DFT results

SevenNet-l3i5 (machine-learned potential) run on LiNiTe2 in R-3m, No. 166 finished: elastic constant C44 = 14.38 GPa, ν_VRH = 0.344, vL (polycrystal) = 3.102 km s⁻¹, aggregate shear-wave velocity VS = 1.512 km s⁻¹, ΘD (elastic) = 180.4 K
HSE06 hybrid DFT run on TaRu3Ga2 in P4/mmm finished: elastic constant C44 = 106.7 GPa, ν_VRH = 0.282, vL (polycrystal) = 5.808 km s⁻¹, aggregate shear-wave velocity VS = 3.197 km s⁻¹, ΘD (elastic) = 438.1 K
rVV10 run on Ta2TiIr in Fm-3m, No. 225 finished: elastic constant C44 = 78.54 GPa, ν_VRH = 0.336, vL (polycrystal) = 4.637 km s⁻¹, aggregate shear-wave velocity VS = 2.306 km s⁻¹, ΘD (elastic) = 301.3 K
PET-OMAD-S (machine-learned potential) run on AgCuAl4 in P3m1, No. 156 finished: elastic constant C44 = 26.02 GPa, ν_VRH = 0.356, vL (polycrystal) = 5.057 km s⁻¹, aggregate shear-wave velocity VS = 2.391 km s⁻¹, ΘD (elastic) = 322.2 K
MACE-MPA-0 (machine-learned potential) run on Sc2AuGa3 in P3m1, No. 156 finished: elastic constant C44 = 55.70 GPa, ν_VRH = 0.255, vL (polycrystal) = 4.410 km s⁻¹, aggregate shear-wave velocity VS = 2.528 km s⁻¹, ΘD (elastic) = 316.0 K
PET-MAD-S 1.6 (machine-learned potential) run on MgSc2B6 in P6/mmm, No. 191 finished: elastic constant C44 = 124.0 GPa, ν_VRH = 0.135, vL (polycrystal) = 10.15 km s⁻¹, aggregate shear-wave velocity VS = 6.593 km s⁻¹, ΘD (elastic) = 1004 K
DFT (PBEsol) run on SrYPt2Zn2 in P-3m1, No. 164 finished: elastic constant C44 = 25.91 GPa, ν_VRH = 0.364, vL (polycrystal) = 3.395 km s⁻¹, aggregate shear-wave velocity VS = 1.571 km s⁻¹, ΘD (elastic) = 190.5 K
PBEsol+D3(BJ)-ATM+SOC run on Fr2TlInBr6 in Fm-3m, No. 225 finished: elastic constant C44 = 3.71 GPa, ν_VRH = 0.345, vL (polycrystal) = 2.399 km s⁻¹, aggregate shear-wave velocity VS = 1.167 km s⁻¹, ΘD (elastic) = 118.0 K
rev-vdW-DF2 run on NbAu in P4/nmm, No. 129 finished: elastic constant C44 = 49.50 GPa
PET-MAD-S 1.6 (machine-learned potential) run on ZnGaSbTe in R3m, No. 160 finished: elastic constant C44 = 22.87 GPa, ν_VRH = 0.262, vL (polycrystal) = 3.814 km s⁻¹, aggregate shear-wave velocity VS = 2.166 km s⁻¹, ΘD (elastic) = 233.7 K
MACE-MPA-0 (machine-learned potential) run on BaSr2CoSi2O8 in P-3m1, No. 164 finished: elastic constant C44 = 39.39 GPa, ν_VRH = 0.308, vL (polycrystal) = 5.683 km s⁻¹, aggregate shear-wave velocity VS = 2.992 km s⁻¹, ΘD (elastic) = 416.5 K
PET-MAD-S 1.6 (machine-learned potential) run on HfTiCN in P-6m2, No. 187 finished: elastic constant C44 = 111.8 GPa, ν_VRH = 0.240, vL (polycrystal) = 6.702 km s⁻¹, aggregate shear-wave velocity VS = 3.920 km s⁻¹, ΘD (elastic) = 582.9 K; vs measured: HfTiCN (alloy, Fm-3m): Poisson's ratio 0.21 (sound velocity)